Calculated properties

When Zn2SnSiAs4 (I-42m) (-1.6% biaxial strain in the (001) plane) is calculated with HISS, the computed band gap Eg is 1.17 eV.
When Hf₂ZrMoC₄ (No. 47) is calculated with HSE, the computed band gap Eg is 0.00 eV.
We ran MS-PBEl on Fe₂Ni₃Cu (No. 123) and found that its density of states within about 0.2 eV of the Fermi energy is 0.626 states/eV per atom, its spin polarization near EF is -52.49 % and its maximum spin magnetic moment on a single atom is 2.742 μ_B.
We ran HSE on Ga5NAs4 (I-4) and found that its computed minimum direct energy gap is 1.168 eV.
When AuCuAl (No. 40) is calculated with PET-MAD-S 1.6 (machine-learned potential), the incompressibility is 128 GPa.
When rhombohedral bismuth selenide (No. 166) (+1.2% strain applied along the [112̄0] axis) is calculated with rVV10, the volume per atom is 30.1 Å3/atom. When unstrained Bi2Se3 (R-3m) is measured, the volume is 28.38 Å³/atom (diffraction).
We ran HSE06+D3(BJ) on YLu2F3Br6 (C2/m) (+1% uniaxial strain along [001], other dimensions held) and found that its computed minimum direct energy gap is 4.995 eV, its elastic strain energy is 0.493 meV/atom and its longitudinal stress in uniaxial tension (+) or compression (−) is 0.586 GPa.
We ran GGA-PBEsol on RhNiSi₂ (No. 99) and found that its density of states within about 0.2 eV of the Fermi energy is 0.343 states/eV per atom, its average Fermi velocity is 5.031 10⁵ m/s, its isotropically averaged Drude plasma energy is 4.653 eV, its free-carrier plasma energy in the ab plane is 4.389 eV, its c-axis Drude plasma frequency is 5.141 eV and its direction-averaged ρλ is 13.30 10⁻¹⁶ Ω m².
We ran r²SCAN on Sr₃InO (No. 221) and found that its density of states within about 0.2 eV of the Fermi energy is 0.844 states/eV per atom.
When FeCuP (No. 129) is calculated with r²SCAN (remark: without LO-TO splitting), the highest optical phonon frequency at Γ is 425 cm^-1.
We ran MACE-MPA-0 (machine-learned potential) on CaIrCuSi₂ (No. 119) and found that its elastic stiffness constant C44 is 58.24 GPa, its polycrystalline Poisson's ratio ν (Hill average) is 0.305, its polycrystalline longitudinal sound velocity is 4.968 km s⁻¹, its polycrystalline transverse sound velocity is 2.629 km s⁻¹ and its θD from the mean sound velocity is 342.4 K.
When zinc molybdate (No. 15) is calculated with HISS, the electron effective mass m* is 1.83 m₀.
We ran MS-PBEl on hexagonal rhodium monoboride and found that its density of states within about 0.2 eV of the Fermi energy is 0.122 states/eV per atom.
We ran r²SCAN on cubic distrontium silicide (-1.6% equibiaxial strain in (001)) and found that its crystal density is 3.122 g/cc, its nearest-neighbor distance averaged over all atoms is 3.275 Å, its shortest Sr–X distance (X in the first shell) is 3.275 Å, its first-shell Sr bond distance (max.) is 3.275 Å and its lattice strain Δd/d0 of the (001) planes is 0.550 %.
When Sc2Au2C (R-3m) is calculated with vdW-DF-cx, the density of states within about 0.2 eV of the Fermi energy is 0.255 states/eV per atom.
We ran GGA-PBEsol on CoAsS (Pmn21) (+3.6% shear strain between [010] and [001]) (remark: without LO-TO splitting) and found that its highest optical phonon frequency at Γ is 413 cm^-1.
When K4ZnNiSe4 (C2/m) is calculated with SevenNet-l3i5 (machine-learned potential), the incompressibility is 26 GPa.
We ran r²SCAN on ZrTi₂Ni₃Si₃ (No. 156) (+3% biaxial strain in (0001), no Poisson relaxation) and found that its elastic strain energy is 30.74 meV/atom and its avg. in-plane stress (+ = tension) is 10.30 GPa.
When Ga₂Al₅As₅Sb₂ (No. 160) is calculated with PET-OMat-S (machine-learned potential), the volume per atom is 25.3 Å3/atom.
When KYS2 (P-3m1) is calculated with GGA-PBEsol, the strong-absorption onset (α = 10 μm⁻¹) is 3.042 eV, the 589 nm reflectivity is 19.76 %, the index of refraction at 589 nm is 2.600, the absorption index k at 589 nm is 0.000, the index of refraction at 193 nm is 1.988 and the absorption index k at 193 nm is 1.815.
We ran PET-OMat-S (machine-learned potential) on VNiPt₂ (No. 123) and found that its elastic stiffness constant C44 is 114.3 GPa, its polycrystalline Poisson's ratio ν (Hill average) is 0.304, its polycrystalline longitudinal sound velocity is 4.893 km s⁻¹, its polycrystalline transverse sound velocity is 2.598 km s⁻¹ and its θD from the mean sound velocity is 359.8 K.
When Lu₃AlC₂F₄ (No. 8) is calculated with r²SCAN (remark: doubtful: two programs disagree under PBEsol), the crystal density is 8.166 g/cc, the cell length a is 14.10 Å and the mean bond length between the Al site and its 6 nearest neighbours is 2.312 Å.
We ran r2SCAN+SOC on Hf₄GaPC₂ (No. 187) and found that its formation energy from the elements is -1.06 eV atom⁻¹.
When CrSnO₂ (No. 194) (+1.5% biaxial strain in (112̄0), no Poisson relaxation) is calculated with r²SCAN (remark: without LO-TO splitting), the highest optical phonon frequency at Γ is 564 cm^-1.
When W₃S₈O (No. 65) (P = 8 GPa) is calculated with r²SCAN, the first-shell O bond distance (max.) is 2.161 Å and the volumetric strain is -8.082 %.
When thortveitite-type indium disilicate is calculated with LDA, the formation energy from the elements is -2.55 eV atom⁻¹.
We ran HSE on BaIn₂ (No. 191) (remark: without LO-TO splitting) and found that its highest optical phonon frequency at Γ is 156 cm^-1.
We ran TASK on VB2F8 (C2/m) and found that its maximum spin magnetic moment on a single atom is 2.814 μ_B.
We ran GGA-PBEsol on CaReF₆ (No. 148) (+1% equibiaxial strain in (112̄0)) and found that its maximum spin magnetic moment on a single atom is 1.702 μ_B, its elastic strain energy is 0.364 meV/atom and its avg. in-plane stress (+ = tension) is 0.496 GPa.
When ScZr3 (P-6m2) is calculated with mBEEF, the density of states within about 0.2 eV of the Fermi energy is 1.018 states/eV per atom and the average Fermi velocity is 2.409 10⁵ m/s.
When ScPtCuIn (No. 216) (with the lattice vectors of ScPtPdIn) is calculated with HSE12, the computed band gap Eg is 0.00 eV.
When NbRuCo₂ (No. 123) is calculated with RPA@r2SCAN (remark: doubtful: it includes the strain energy of another functional's geometry), the formation energy from the elements is -0.09 eV atom⁻¹.